When a sheet of WMoS4 (+1.5% uniaxial strain in its plane, at right angles to a shortest lattice vector, other dimensions held) is calculated with revPBE+SOC, the calculated VBM–CBM gap is 1.45 eV.
We ran optB88-vdW on hexagonal WSnS4 (space group P-6m2, No. 187) ((0001) in-plane biaxial strain of +2.4%, no out-of-plane cell relaxation) and found that its calculated VBM–CBM gap is 0.00 eV.
As measured, SiO2 (α-quartz, P3121) has a band gap of 8.9 eV. We ran HSE06@PBE on fluorite-type SiO2 (space group Fm-3m) and found that its calculated VBM–CBM gap is 3.65 eV.
We ran PBEsol+D3 on monoclinic In3AlN4 (space group Pc, No. 7) ((001) in-plane biaxial strain of +2%, no out-of-plane cell relaxation) and found that its calculated VBM–CBM gap is 0.30 eV.
We ran PBE on Co2GeSi (space group P21) (+3% biaxial strain in the (001) plane, other dimensions held) and found that its calculated VBM–CBM gap is 0.00 eV.
When rhombohedral Pb7S4Se3 (space group R-3m, No. 166) ([11-20] axis strained by -3%, remaining dimensions unchanged) is calculated with PBE, the calculated VBM–CBM gap is 0.21 eV.
When monoclinic In4ISe2S (space group Cm, No. 8) (external pressure of 4 GPa) is calculated with PBEsol, the calculated VBM–CBM gap is 0.00 eV.
When monoclinic silver orthovanadate ((001) plane strained biaxially by -0.75%) is calculated with HSE06, the calculated VBM–CBM gap is 2.06 eV.
We ran HSE06@PBE on a nanosheet of PtPdSe2S2 (ε_xx = +1.5%, other strain components zero, x ∥ shortest lattice vector) and found that its calculated VBM–CBM gap is 2.05 eV.
We ran PBE on Sr2AgO4 (space group I4/mmm) (+0.5% uniaxial strain along [100]) and found that its calculated VBM–CBM gap is 0.00 eV.
When orthorhombic W2MoO9 (space group Cmmm, No. 65) ((001) in-plane biaxial strain of -4.5%, no out-of-plane cell relaxation) is calculated with HSE06@PBE, the calculated VBM–CBM gap is 1.90 eV.
We ran r2SCAN on ZnCdPbO3 (space group P4mm) (at 6 GPa) (remark: doubtful: the gap is so narrow that the bands may be crossed or inverted) and found that its calculated VBM–CBM gap is 0.11 eV.
We ran PBEsol on trigonal Hf3Zr3C4 (space group P3m1, No. 156) (constrained to the Hf3Ti3C4 lattice) and found that its calculated VBM–CBM gap is 0.00 eV.
In experiments on unstrained BaZr0.5Sn0.5O3 (alloy, Pm-3m), the band gap is 4.2 eV (UV-vis diffuse reflectance at room temperature). When tetragonal Ba2ZrSnO6 (space group P4/mmm, No. 123) (constrained to the Pb2ZrSnO6 lattice) is calculated with PBE, the calculated VBM–CBM gap is 3.33 eV.
As measured, HGaO2 (Pnma) has a band gap of 4.9 eV (nanostructure, UV-vis absorption). When orthorhombic HGaO2 (space group Pmn2_1, No. 31) (constrained to the HAlO2 lattice) is calculated with PBE0@PBE, the calculated VBM–CBM gap is 6.67 eV.
When tetragonal Pb2ZrNbO6 (space group I4mm, No. 107) is calculated with PBEsol, the calculated VBM–CBM gap is 0.00 eV.